DFT results

* KBa$_2$BiO$_5$ in Immm, no. 71, -0.5% biaxial strain in the (010) plane: SG4 (remark: doubtful) harmonic mean of the directional hole effective masses 1.791 mₑ
* Tl$_2$NbO$_3$F in I4mm, no. 107, -0.5% uniaxial strain along [100]: SCAN+rVV10 harmonic mean of the directional hole effective masses 1.676 mₑ
* chalcopyrite CuGaS2 in I-42d, -2% uniaxial strain along [110]: GLLB-SC harmonic mean of the directional hole effective masses 0.549 mₑ; vs experimental value: unstrained CuGaS2 (I-42d): hole mass 0.69 m_e (single crystal, Hall-effect analysis)
* Mn$_4$TaNbO$_9$ in P3c1, no. 158: DFT-PBEsol (remark: doubtful) harmonic mean of the directional hole effective masses 2.244 mₑ
* CsCoS$_2$ in R3m, no. 160, on the lattice of CsIrS2: MVS harmonic mean of the directional hole effective masses 2.775 mₑ
* CsBrF$_2$ in P6$_3$/mmc, no. 194: DFT-r2SCAN (remark: doubtful) harmonic mean of the directional hole effective masses 3.532 mₑ
* LuOBr (lutetium oxybromide) in Pmmn, no. 59, on the lattice of ScOBr: HLE17 (remark: doubtful) harmonic mean of the directional hole effective masses 1.871 mₑ
* Sr2Ca2Sb2Se in I4/mmm: WC harmonic mean of the directional hole effective masses 0.284 mₑ
* Cd3Be5S4Se4 in P3m1, at 8 GPa: r2SCAN+D4 harmonic mean of the directional hole effective masses 0.429 mₑ
* B$_7$NP$_6$ in I$\bar{4}$m2, no. 119: DFT-PBEsol harmonic mean of the directional hole effective masses 0.314 mₑ
* 2H-molybdenum ditelluride, +0.75% biaxial strain in the (11-20) plane: DFT (LDA) harmonic mean of the directional hole effective masses 1.554 mₑ, strain energy E$_s$ 0.788 meV/atom, average of the two in-plane principal stresses (tension taken as positive) 0.724 GPa
* C$_{18}$H$_{16}$O$_4$S$_2$ in P2$_1$/c, no. 14, at 2 GPa: optB86b-vdW harmonic mean of the directional hole effective masses 2.819 mₑ
* ordered Mg$_{0.5}$Cd$_{0.5}$Se in P$\bar{4}$m2, no. 115: DFT-PBEsol harmonic mean of the directional hole effective masses 0.348 mₑ, Voigt–Reuss–Hill shear modulus 15.10 GPa, aggregate Young's modulus Y (VRH) 41.17 GPa, elastic tensor component C$_{11}$ 75.59 GPa, elastic tensor component C$_{12}$ 31.44 GPa
* Pb2Hf2ZrO8 in C2/m, at 10 GPa: DFT-PBEsol harmonic mean of the directional hole effective masses 0.743 mₑ, median optical transition energy E$_{med}$ 7.080 eV
* H$_4$MnO$_2$Cl$_2$ in C2/m, no. 12, +3% uniaxial strain along [001], other dimensions held: DFT-r2SCAN (remark: not the ground state; doubtful) harmonic mean of the directional hole effective masses 2.020 mₑ
* Sn$_3$PtS$_7$Te in R3m, no. 160, +2% uniaxial strain along [0001]: DFT-r2SCAN harmonic mean of the directional hole effective masses 0.870 mₑ, strain energy E$_s$ 2.860 meV/atom, uniaxial normal stress (compression negative) 1.930 GPa
* ZrGeO4 in Pmmm: DFT-PBEsol harmonic mean of the directional hole effective masses 2.028 mₑ
* CSe$_2$ (carbon diselenide) in P4$_2$/mnm, no. 136, +2.25% shear strain between [110] and [001]: rev-vdW-DF2 (remark: doubtful) harmonic mean of the directional hole effective masses 0.945 mₑ
* C10H6Te2 in P-1, -3.6% biaxial strain in the (001) plane: rVV10 harmonic mean of the directional hole effective masses 1.262 mₑ, strain energy E$_s$ 3.410 meV/atom, average of the two in-plane principal stresses (tension taken as positive) -1.450 GPa
* C12H8AgN5Se3 in #5: rVV10 harmonic mean of the directional hole effective masses 0.406 mₑ
* RbCrS$_2$O$_8$ in P$\bar{3}$, no. 147: DFT-PBEsol (remark: doubtful) harmonic mean of the directional hole effective masses 8.802 mₑ
* post-aragonite calcium carbonate, at 4 GPa: DFT-PBEsol (remark: doubtful) harmonic mean of the directional hole effective masses 1.318 mₑ
* CdAg2C2O6 in P-3: DFT (LDA) (remark: doubtful) harmonic mean of the directional hole effective masses 1.843 mₑ
* C2H8NO2P in P21/c: rVV10 harmonic mean of the directional hole effective masses 2.016 mₑ
* Sc$_2$InGa$_2$N$_5$ in R3m, no. 160: DFT-r2SCAN harmonic mean of the directional hole effective masses 0.506 mₑ
* SrO$_2$ (strontium peroxide) in Pnma, no. 62, at 10 GPa: DFT-r2SCAN (remark: doubtful) harmonic mean of the directional hole effective masses 1.893 mₑ
* C$_{12}$H$_{14}$N$_4$O$_6$Hg in P$\bar{1}$, no. 2: DFT-r2SCAN (remark: doubtful) harmonic mean of the directional hole effective masses 3.340 mₑ
* Si2N2O in Cmc21, +3.6% shear strain between [100] and [010]: DFT-r2SCAN harmonic mean of the directional hole effective masses 2.412 mₑ, strain energy E$_s$ 3.832 meV/atom, shear stress 2.864 GPa
* Pb3Nb2O8 in R-3m: MS2 harmonic mean of the directional hole effective masses 0.898 mₑ
* AlGa$_4$PAs$_4$ in R3m, no. 160: DFT-r2SCAN harmonic mean of the directional hole effective masses 0.169 mₑ
* ZnS in P63mc, +2.25% uniaxial strain along [1-100], other dimensions held: DFT-PBEsol harmonic mean of the directional hole effective masses 0.515 mₑ, strain energy E$_s$ 3.355 meV/atom, uniaxial normal stress (compression negative) 2.876 GPa; vs experimental value: unstrained ZnS (phase not stated): hole mass 0.59 m_e
* SiGeS4 in I-4, -3% biaxial strain in the (100) plane: MS1 harmonic mean of the directional hole effective masses 1.162 mₑ